DFT results

Within r²SCAN+U, CaNiO2 (C2/c, monoclinic) is found to have a volume of 11.2 Å³/atom.
Within r²SCAN+U, ScCrF5 (C2/c, monoclinic) is found to have a volumetric mass density of 3.08 g/cm3 and a decomposition energy (negative if stable) of 28 meV/atom.
Within r2SCAN, Ba2Cu2Se3 (Cm, monoclinic) is found to have a volume of 30.0 Å³/atom.
Within r2SCAN, SrGa2GeN4 (P2_1, monoclinic) is found to have a volumetric mass density of 5.56 g/cm3, a decomposition energy (negative if stable) of 193 meV/atom and a cohesive energy of the solid of 4.31 eV per atom.
Rh3F4 (R-3) was studied in r2SCAN, where its formation energy from the elements equals -1.00 eV per atom.
Within r2SCAN, CaAg4O3 (P-1) is found to have a volume of 16.1 Å³/atom.
Ni2TaSi (Imm2, orthorhombic) was studied in r2SCAN, where its volume equals 12.5 Å³/atom.
The (130) surface of NaFe4N4 (I4/m) was studied in r2SCAN, where its workfunction equals 4.07 eV.
Within r²SCAN+rVV10, Pr2Cd3Sb4 (Cmc2_1, orthorhombic) is found to have a formation energy from the elements of -0.67 eV per atom.
La2GeTe4 (P4/mmm) was studied in r²SCAN+rVV10, where its volume equals 33.0 Å³/atom.
Within r2SCAN, Ti3CrC4 (Pm-3m, cubic) is found to have a volume of 9.8 Å³/atom.
Within HSE06, ordered GeSe0.5S0.5 (R3m, rhombohedral) is found to have a calculated minimum direct energy gap of 0.68 eV and a calculated energy gap including spin-orbit interaction of 0.67 eV. As measured, GeSe0.5S0.5 (alloy, Pnma) has a smallest direct gap of 1.38 eV (polarised absorption and photoreflectance) and a band gap of 1.28 eV (optical absorption).